Simulation summary

CdZnTe2 in P3m1, -1% biaxial strain in the (0001) plane; PET-MAD-S 1.6 (machine-learned potential); minimum optical phonon frequency ω_min at the Γ point (imaginary modes negative) 35.80 cm⁻¹
InGa2As3 in I-4m2; PBE+D3(BJ); minimum optical phonon frequency ω_min at the Γ point (imaginary modes negative) 52.80 cm⁻¹
tetragonal TiPbO3 in P4mm, #99; DFT (LDA); minimum optical phonon frequency ω_min at the Γ point (imaginary modes negative) 74.10 cm⁻¹; average ε∞ 7.609; n_avg (long-wavelength limit, mean over directions) 2.758; vs experimental value: electronic permittivity = 7 (300 K), refractive index = 2.668 (ceramic, at 633 nm, 300 K, ellipsometry)
AuH in P63mc; DFT (PBEsol); minimum optical phonon frequency ω_min at the Γ point (imaginary modes negative) 15.79 cm⁻¹
hcp Cu, (0001)-plane biaxial strain: +1.6%; DFT (PBEsol); minimum optical phonon frequency ω_min at the Γ point (imaginary modes negative) 118.5 cm⁻¹
Ag2Cu2Al3 in I4mm; SevenNet-l3i5 (machine-learned potential) (remark: doubtful: it relaxed to a cell whose proportions differ from the given one's by over 8%); minimum optical phonon frequency ω_min at the Γ point (imaginary modes negative) 59.59 cm⁻¹
orthorhombic SnZnTi2 in Pmmm, #47, at 3 GPa; DFT (PBEsol); minimum optical phonon frequency ω_min at the Γ point (imaginary modes negative) 119.9 cm⁻¹
tetragonal ordered TiGa0.5Al0.5 in P4/mmm, #123, (001)-plane biaxial strain: +1.5%; DFT (PBE); minimum optical phonon frequency ω_min at the Γ point (imaginary modes negative) 151.8 cm⁻¹
L12 PdCu3 in Pm-3m; DFT (LDA); minimum optical phonon frequency ω_min at the Γ point (imaginary modes negative) 159.6 cm⁻¹
tetragonal SnZr3Ba4O12 in P4/mmm, #123, (001)-plane biaxial strain: -2%; MACE-MPA-0 (machine-learned potential); minimum optical phonon frequency ω_min at the Γ point (imaginary modes negative) 60.49 cm⁻¹
hcp W; PET-OMat-S (machine-learned potential); minimum optical phonon frequency ω_min at the Γ point (imaginary modes negative) 10.92 cm⁻¹
orthorhombic TiSi2O6 in C222, #21, (001)-plane biaxial strain: -0.75%; DFT (PBEsol); minimum optical phonon frequency ω_min at the Γ point (imaginary modes negative) -65.66 cm⁻¹; average ε∞ 2.768; n_avg (long-wavelength limit, mean over directions) 1.664